DFT results

LiCrBr4, nanosheet; r2SCAN+rVV10; largest atomic spin magnetic moment 2.958 μ_B
Rb2NiBr5 [I4mm, no. 107], (100) surface plane, 14.9 Å film; r²SCAN; largest atomic spin magnetic moment 0.940 μ_B
AmOCl [P4/nmm, no. 129]; GGA-PBEsol; largest atomic spin magnetic moment 5.333 μ_B
Rb2Co2NiS4 [Fmmm, no. 69]; vdW-DF2; largest atomic spin magnetic moment 0.896 μ_B
TlMnCl3 [Pnma, no. 62]; GGA-PBEsol; largest atomic spin magnetic moment 4.387 μ_B; vs experiment: TlMnCl3 (phase not stated): ordered moment = 4.7 μB (for Mn, 4.2 K, neutron diffraction)
ZnCr2Se4 [Fd-3m]; HSE06; largest atomic spin magnetic moment 3.111 μ_B; vs experiment: ordered moment = 3 μB (for Cr, 4.2 K)
Ba5Cr5O14 [P-3m1, no. 164]; WC (remark: not the ground state; doubtful: the moment doesn't fit the electron count, so bands are partly filled on this k-mesh); largest atomic spin magnetic moment 1.854 μ_B; vs experiment: ordered moment = 0.9 μB (5-layer polytype, for Cr, 5 K, neutron powder diffraction)
Y2MnSe4 [I4_1/amd, no. 141]; AM05; largest atomic spin magnetic moment 4.437 μ_B
wolframite NiWO4; HLE17 (remark: not the ground state); largest atomic spin magnetic moment 1.623 μ_B; vs experiment: ordered moment = 2.25 μB (single crystal, for Ni, single-crystal neutron diffraction)
LiCl [P6_3/mmc, no. 194], neutral hydrogen in an interstitial position (H_i), 48-atom cell; GGA-PBEsol (remark: doubtful); largest atomic spin magnetic moment 0.304 μ_B
spinel Ni2GeO4, palladium substitutional on nickel (PdNi), 1 in 8; GGA-PBEsol; largest atomic spin magnetic moment 1.558 μ_B
Ca2MnI6 [R-3, no. 148], nanosheet, 2 layers; LDA; largest atomic spin magnetic moment 4.296 μ_B